With PBEsol, we obtain for Co2AgGe (Fm-3m) (in the LiCo2Ge lattice) a magnetic moment per atom of 0.00 Bohr magnetons per atom.
With PET-OMAD-S (machine-learned potential), we obtain for A15 PtV3 (Pm-3n) an isotropic shear modulus μ (Hill approximation) of 99.62 GPa, a Young's modulus (Voigt–Reuss–Hill average) of 259.8 GPa, an elastic stiffness constant C11 of 386.1 GPa, an elastic stiffness constant C12 of 138.5 GPa, an elastic stiffness constant C44 of 86.09 GPa and a Poisson's ratio νH in the Hill approximation of 0.304.
With PBEsol, we obtain for cubic potassium calcium fluoride a Poisson's ratio νH in the Hill approximation of 0.283, an isotropic aggregate VP of 5.792 km s⁻¹, a transverse wave speed cT in a polycrystalline solid of 3.184 km s⁻¹ and a θD from elastic constants of 410.3 K.
With PBEsol, we obtain for CdO (cadmium oxide) (Fm-3m) ((111) in-plane biaxial strain of -0.75%) (remark: doubtful) a mean density of states in a window of roughly ±0.2 eV centred on EF of 0.043 states/eV per atom.
With SevenNet-l3i5 (machine-learned potential), we obtain for HfPtSi (F-43m) a min. optical phonon freq. at Γ (imag. as negative) of 174.0 cm^-1.
Calculations on Ti2CN (P4/nmm) (2 + 2 superlattice) with r2SCAN yield an e-ph resistivity at 300 K (I ∥ ab) of 13.53 μΩ-cm, an e-ph resistivity at 300 K (I ∥ c) of 29.83 μΩ-cm, a dimensionless electron–phonon coupling λel-ph of 0.401 and an electron mean free path (EMFP) at 300 K of 8.270 nm.
With PET-MAD-S 1.6 (machine-learned potential), we obtain for antifluorite lithium sulfide ((110) in-plane biaxial strain of +1.5%) a min. optical phonon freq. at Γ (imag. as negative) of 304.2 cm^-1.
With HSEsol, we obtain for AuCaSb (P63/mmc) a theoretical Eg of 0.00 eV.
With SCC-DFTB (tight binding), we obtain for Ag (silver) ((001) in-plane biaxial strain of -1%) a mean density of states in a window of roughly ±0.2 eV centred on EF of 0.337 states/eV per atom, an average band velocity magnitude at EF of 11.67 10⁵ m/s, a strain energy per atom of 0.052 meV atom⁻¹ and an average in-plane normal stress (+ tensile, − compressive) of -0.107 GPa.
Calculations on BN (boron nitride) (P-6m2) ((0001) in-plane biaxial strain of -3%) with LDA yield a theoretical Eg of 4.39 eV. As measured, unstrained BN (P-6m2) has an optical gap of 6.04 eV (deep-UV cryogenic micro-photoluminescence of the exciton).
With PET-OMAD-S (machine-learned potential), we obtain for Ag3Mg2Li (P-3m1) an atomic volume of 16.9 Å3/atom.
With PBEsol, we obtain for Pd2Ta (Immm) a unit-cell parameter a of 2.846 Å, a b-axis lattice constant of 3.842 Å, a lattice constant c of 8.376 Å, a density ρ of 14.28 g/cm^3 and an avg. NN distance rNN of 2.763 Å. In experiments on it, a = 2.896, b = 3.79, c = 8.397 Å (diffraction, on the paper's own axes).
With r2SCAN, we obtain for Rb (Im-3m) a dimensionless electron–phonon coupling λel-ph of 0.098 and an electron mean free path (EMFP) at 300 K of 52.78 nm.
Calculations on β-cristobalite SiO2 (I-42d) (-1% biaxial strain in the (001) plane) with PBEsol yield a unit-cell parameter a of 4.952 Å, a lattice constant c of 7.379 Å, a density ρ of 2.205 g/cm^3, an avg. NN distance rNN of 1.621 Å, a minimum first-shell coordination distance d_min of O of 1.621 Å and a longest O bond length in the first coordination shell of 1.621 Å. Experimentally, unstrained SiO2 (β-cristobalite, I-42d) has a = 5.07, c = 7.17 Å. Experimentally, unstrained SiO2 (γ-tridymite (orthorhombic)) has a density of 2.26 g/cm³ (293 K).
With PBE0@PBE, we obtain for InYAl2N4 (I-4) a theoretical Eg of 3.67 eV.
With GW (G0W0@PBE), we obtain for rock salt sodium fluoride (Fm-3m) a theoretical Eg of 10.56 eV. Measurements on it find a band gap of 11.0 eV.
With r2SCAN, we obtain for ZrTiC (R3m) a mean density of states in a window of roughly ±0.2 eV centred on EF of 0.574 states/eV per atom and an average band velocity magnitude at EF of 3.241 10⁵ m/s.
With PET-OMAD-S (machine-learned potential), we obtain for BiMg4Ba2As3 (Cm) an isotropic shear modulus μ (Hill approximation) of 28.00 GPa, a Young's modulus (Voigt–Reuss–Hill average) of 68.62 GPa, a maximum phonon frequency at Γ (simulation cell) of 277.8 cm^-1, an energy of mixing ΔE_mix (reference states: BaMg2Bi2 and BaMg2As2, both in space group P-3m1) of 20.38 meV atom⁻¹, a Poisson's ratio νH in the Hill approximation of 0.226 and an isotropic aggregate VP of 4.079 km s⁻¹.
Calculations on In2AlN2P (I-4m2) with SevenNet-0 (machine-learned potential) (remark: doubtful: it relaxed to a cell whose proportions differ from the given one's by over 8%; without LO-TO splitting) yield a highest Γ-point phonon frequency of 559 cm^-1.
Calculations on T2-Al2MgC2 (P-3m1) with PBEsol yield a min. optical phonon freq. at Γ (imag. as negative) of 220.7 cm^-1, an average lattice thermal conductivity at 300 K of 17.98 W/(m K), a κL perpendicular to c at 300 K of 20.01 W/(m K), a c-axis component of the lattice thermal conductivity tensor at 300 K of 13.90 W/(m K) and an isotropic average of the lattice thermal conductivity tensor at 300 K in the absence of isotopic disorder of 18.45 W/(m K).
Calculations on Al3P2As (P3m1) with PBEsol yield a conduction-band effective mass of 0.32 m₀.
Calculations on BiNa (P4/mmm) with LDA yield an atomic volume of 26.6 Å3/atom.
With PBEsol, we obtain for Al3SbAs2 (I-4m2) a min. optical phonon freq. at Γ (imag. as negative) of 67.30 cm^-1.
With HSE06@PBE, we obtain for KS3Br (R3m) a theoretical minimum direct band gap of 2.976 eV.